Calculated properties

CaIn6Sn2 [Fmmm] by DFT-r2SCAN => width of the photon-energy range with indefinite permittivity 0.00 eV, C* 2, color coordinate L* 93, red–green coordinate a* 1, CIE b* 2, lowest principal plasma energy 6.03 eV
sodium stannite [C2/c] by r2SCAN+rVV10 => net magnetic moment μ 0.00 μB/atom
C5 Sc2 Ti3 [R-3m] by DFT-r2SCAN => volume per atom 11.1 Å3/atom
Ag3 Cs1 Rb2 Sb2 [R3m] by DFT-r2SCAN => net magnetic moment μ 0.00 μB/atom
rock-salt mercury polonide by anisotropic Eliashberg theory in PBEsol, with spin-orbit coupling => superconducting critical temperature from the anisotropic Eliashberg equations with spin-orbit interaction 4.0 K
La1 Lu1 Mn2 O6 [R3] by DFT-r2SCAN => net magnetic moment μ 0.80 μB/atom
rock-salt SnS [Fm-3m] by DFT-r2SCAN => calculated bandgap 0.00 eV; vs experimental value: SnS (orthorhombic (GeS-type, Pnma)): band gap 1.16 eV (single crystal, 20 K, x-polarised optical absorption)
C1 N1 Ti2 [P4/mmm] by anisotropic Eliashberg theory in PBEsol => critical temperature within the anisotropic Migdal–Eliashberg formalism 2.4 K